Simulation summary

BaCo2AsPO8 (space group R3) | revPBE | volume per atom 13 Å³/atom
tetragonal ZrO$_2$ | PET-OMat-S (machine-learned potential) | volume per atom 12 Å³/atom; vs expt.: volume 11.13 Å³/atom (diffraction)
Li4AuCuSb2 (space group R3m), +1% biaxial strain in the (0001) plane | PET-OMat-S (machine-learned potential) | energy relative to the unstrained structure 1.361 meV per atom | average in-plane stress (σ$_{xx}$ + σ$_{yy}$)/2 (tensile > 0) 1.228 GPa
monoclinic CSi$_2$N$_4$ (space group P2$_1$/m, No. 11) | HSE06@PBE | computed electronic band gap 3.6 eV
tetragonal Sr$_3$Fe$_2$O$_5$Br$_2$ (space group I4/mmm, No. 139), +1.5% isotropic strain within the (001) plane | PBE+D3(BJ) (remark: not the ground state) | magnetic moment per atom 0.7 Bohr magnetons per atom
trigonal PdAu$_2$Bi (space group P3m1, No. 156), at 8 gigapascals | revTPSS | N(E) within ~0.2 eV of E$_F$ 0.340 states/eV per atom
W2CoNiSi2 (space group R-3m) | SevenNet-l3i5 (machine-learned potential) | ΔE$_f$ 0.1 eV atom⁻¹
cubic NaBaNbBiO$_6$ (space group F-43m, No. 216) | DFT (PBE) | volume per atom 15 Å³/atom
cubic perovskite LaAlO$_3$, sheared by +1.5% between the [110] and [001] axes | DFT (PBE) | energy relative to the unstrained structure 1.175 meV per atom | shear stress 2.252 GPa
tetragonal Ru$_2$PtCoAl$_2$ (space group P4mm, No. 99) | DFT (PBE) | volume per atom 14 Å³/atom
TiF$_3$, 2D sheet, under an in-plane biaxial strain of +1% | DFT (PBEsol) (remark: doubtful: a reported test of magnetic order or of stability may not show what is said of it) | magnetic moment per atom 0.2 Bohr magnetons per atom
Cd2HgTe3 (space group P3m1) | PBEsol0 | computed lowest direct band-gap energy E$_{dir}$ 1.244 eV
hexagonal Pt$_6$Ge$_2$Si (space group P-6, No. 174), -2.4% isotropic strain within the (11-20) plane | r2SCAN meta-GGA | lattice parameter c 3.497 angstrom | mass density 16.34 g cm⁻³ | mean nearest-neighbour distance 2.444 angstrom | shortest Pt–neighbor distance in the first coordination shell 2.371 angstrom | largest Pt–ligand distance in the first coordination shell 3.006 angstrom | (11-20) out-of-plane strain 4.774 %
Sr2ZrVS6 (space group P-3m1) | optB86b-vdW | magnetic moment per atom 0.1 Bohr magnetons per atom
hexagonal HfB$_2$ (space group P6/mmm, No. 191), lattice parameters set to TaB$_2$ values | vdW-DF-cx | N(E) within ~0.2 eV of E$_F$ 0.098 states/eV per atom
cubic BAs (space group F-43m) | LAK | Hill shear modulus 139.4 GPa | VRH Young's modulus 312.0 GPa | single-crystal elastic constant C11 289.2 GPa | single-crystal elastic constant C12 60.14 GPa | single-crystal elastic constant C44 159.0 GPa; vs expt.: shear modulus 128 GPa (zinc blende, single crystal, from measured elastic constants), Young's modulus 388 GPa (cubic, single crystal), C11 285 GPa (cubic, single crystal, 298 K), C12 76 GPa (single crystal, 295 K, picosecond interferometry), C44 173 GPa (single crystal, 295 K, picosecond interferometry)